Task: estimate the GGA-PBEsol result for GaAl3N4 in P-4m2, tetragonal ((110) in-plane biaxial strain of -3.6%) (remark: doubtful).
Answer: directionally averaged hole effective mass (harmonic mean) 1.021 m_0

Task: estimate the GGA-PBEsol result for Ga3Al2InN3P3 in P31m, trigonal (biaxially strained by +3% in the (11-20) plane, cell otherwise fixed).
Answer: strain energy per atom 21.16 meV per atom and average of the two in-plane principal stresses (tension taken as positive) 6.931 GPa

Task: estimate the r²SCAN result for GaMgInO4 in R3m.
Answer: lowest zone-centre optic mode frequency (negative when imaginary) 104.0 cm^-1

Q: What does vdW-DF-cx give for HfZrIr6B in P4mm, tetragonal?
A: The calculated band gap is 0.00 eV.

Q: What does PET-OMat-S (machine-learned potential) give for CuPt2FeO4 in C2/m, monoclinic (biaxially strained by +3% in the (010) plane, cell otherwise fixed) (remark: doubtful: it relaxed to a cell whose proportions differ from the given one's by over 8%)?
A: The strain energy per atom is 28.16 meV per atom and the average of the two in-plane principal stresses (tension taken as positive) is 12.43 GPa.

Q: What does GGA-PBE give for BaMnSb2 in I4/mmm, tetragonal (at a pressure of 1.5 GPa)?
A: The largest single-site spin moment (m_max) is 3.720 μ_B.
Experiment gives BaMnSb2 (I4/mmm) an ordered moment of 3.95 μB (for Mn, at 4 K, by neutron diffraction, on a single crystal).

Task: estimate the LDA result for AgBi3 in Pm-3m, cubic (remark: doubtful).
Answer: average electron speed at the Fermi level 5.750 10⁵ m/s

Q: What does PET-OMat-S (machine-learned potential) give for MgZn3Te4 in Amm2, orthorhombic ((001) in-plane biaxial strain of +1.5%)?
A: The volume per atom is 31.2 Å^3/atom.

Task: estimate the GGA-PBE result for NiSb2 in Pnnm (-1% biaxial strain in the (010) plane).
Answer: volume per atom 21.3 Å^3/atom
As measured, unstrained NiSb2 (Pnnm) has a volume of 19.00 Å³/atom (diffraction).

Task: estimate the GGA-PBE result for Ir3Ni3GeSi2 in P-6, hexagonal (biaxially strained by -2.25% in the (0001) plane, cell otherwise fixed).
Answer: electronic density of states near the Fermi level (within about 0.2 eV) 0.519 states/eV per atom, strain energy per atom 20.02 meV per atom and average of the two in-plane principal stresses (tension taken as positive) -11.84 GPa

Task: estimate the GGA-PBEsol result for KLaMg2O4 in P4/mmm, tetragonal ((001) in-plane biaxial strain of -3%).
Answer: cell length a 3.914 Å, unit cell dimension c 7.211 Å, D_calc 4.367 g/cc, mean distance to the closest neighbouring atom 2.141 Å, d_min(Mg–first shell) 1.966 Å and d_max from Mg to its first coordination shell 1.966 Å

Task: estimate the GGA-PBEsol result for B3 AlAs.
Answer: Voigt–Reuss–Hill shear modulus 39.21 GPa, Young's modulus (Voigt–Reuss–Hill average) 99.62 GPa, relative energy vs. the Pa-3 polymorph -122.3 meV per atom, isotropic Poisson ratio (VRH) 0.270 and calculated Vickers hardness (empirical relation) 5.921 GPa
When AlAs (F-43m) is measured, the shear modulus is 44 GPa, the Young's modulus is 116 GPa, the Poisson's ratio is 0.27 and the microindentation hardness is 5 GPa (sphalerite, 50 g load).

Q: What does PBE+D3(BJ) give for TlGaSSe in P3m1, trigonal (biaxially strained by +2.25% in the (0001) plane, cell otherwise fixed)?
A: The mean distance to the closest neighbouring atom is 2.565 Å, the d_min(S–first shell) is 2.462 Å and the d_max from S to its first coordination shell is 2.606 Å.

Q: What does rigid-ion Morse (force field) give for BaCaZr2O6 in Imm2, orthorhombic?
A: The volume per atom is 14.0 Å^3/atom.

Task: estimate the LDA result for SnSi2 in P6/mmm, hexagonal (remark: doubtful: it relaxed to a cell whose proportions differ from the given one's by over 8%).
Answer: electronic density of states near the Fermi level (within about 0.2 eV) 0.547 states/eV per atom, average electron speed at the Fermi level 10.99 10⁵ m/s and relative energy vs. the I41/amd polymorph 164.5 meV per atom

Q: What does CHGNet 0.3.0 (machine-learned potential) give for ZrTiS4 in P4/nbm, tetragonal?
A: The volume per atom is 19.6 Å^3/atom.

Q: What does SCAN give for NbMoC2 in Pmm2, orthorhombic ((001) in-plane biaxial strain of +0.5%)?
A: The electronic density of states near the Fermi level (within about 0.2 eV) is 0.622 states/eV per atom, the average electron speed at the Fermi level is 3.706 10⁵ m/s, the strain energy per atom is 1.265 meV per atom and the average of the two in-plane principal stresses (tension taken as positive) is 3.336 GPa.

Task: estimate the GGA-PBE result for Ba2FeTaO6 in P4/mmm (+2.4% uniaxial strain along [100], other dimensions held) (remark: not the ground state).
Answer: net magnetization 0.43 Bohr magnetons per atom

Q: What does GGA-PBE give for Hg2TeS in R-3m, rhombohedral (remark: doubtful: it includes the strain energy of another functional's geometry)?
A: The enthalpy of formation is 0.04 eV per atom.

Task: estimate the MACE-MPA-0 (machine-learned potential) result for Hg2Ga2Se3Te in P3m1, trigonal (remark: doubtful: it includes the strain energy of another functional's geometry).
Answer: enthalpy of formation -0.23 eV per atom

Task: estimate the GGA-PBE result for cubic CsPbBr3.
Answer: volume per atom 42.9 Å^3/atom
In experiments on CsPbBr3 (Pm-3m), the volume is 40.45 Å³/atom (diffraction).

Task: estimate the PBE+D3(BJ) result for ScTaCl8 in P2, monoclinic ((001) in-plane biaxial strain of +1%) (remark: doubtful).
Answer: volume per atom 27.1 Å^3/atom

Q: What does PET-OMat-S (machine-learned potential) give for a 2D form of MoSe2 (fixed NbSe2 cell) (remark: without LO-TO splitting)?
A: The ω_max(Γ) is 328 cm^-1.

Task: estimate the GGA-PBEsol result for Mg2MnRhNi4C2 in I4/mmm (remark: not the ground state; doubtful).
Answer: largest single-site spin moment (m_max) 1.397 μ_B

Task: estimate the rigid-ion Morse (force field) result for BaSrSnTiO6 in Pmmm, orthorhombic (+1% strain applied along the [001] axis).
Answer: strain energy per atom 0.989 meV per atom and uniaxial stress σ (positive in tension) 2.414 GPa

Q: What does PET-OMat-S (machine-learned potential) give for HfZrO4 in P-4m2, tetragonal (at a pressure of 9 GPa)?
A: The volume per atom is 10.9 Å^3/atom.

Task: estimate the r2SCAN+rVV10 result for Al3B4N7 in Cm, monoclinic (at a pressure of 8 GPa).
Answer: d_max from N to its first coordination shell 1.579 Å and relative volume change -13.25 %

Q: What does PW91 give for L10 NiFe in P4/mmm, tetragonal?
A: The electronic density of states near the Fermi level (within about 0.2 eV) is 0.619 states/eV per atom, the average electron speed at the Fermi level is 4.889 10⁵ m/s, the degree of spin polarisation around E_F is -51.63 % and the largest single-site spin moment (m_max) is 2.731 μ_B.
When Fe0.5Ni0.5 (alloy, Fm-3m) is measured, the ordered moment is 2.6 μB (for Fe, neutron diffraction and magnetometry).

Task: estimate the HSE result for GaAl2P2Sb in P3m1, trigonal (fixed GaAl2P2As cell).
Answer: calculated direct band gap 0.911 eV

Q: What does MACE-MPA-0 (machine-learned potential) give for TaIrAl2 in I-4m2, tetragonal (remark: without LO-TO splitting)?
A: The ω_max(Γ) is 326 cm^-1.

Q: What does GGA-PBE give for HfTi2ZrN4 in P2/m?
A: The electronic density of states near the Fermi level (within about 0.2 eV) is 0.406 states/eV per atom.

Q: What does optB88-vdW give for 24R-SiC in R3m, rhombohedral?
A: The electron effective mass m* is 0.47 m_0.
When SiC (α, wurtzite, P63mc) is measured, the electron mass is 0.6 m_e.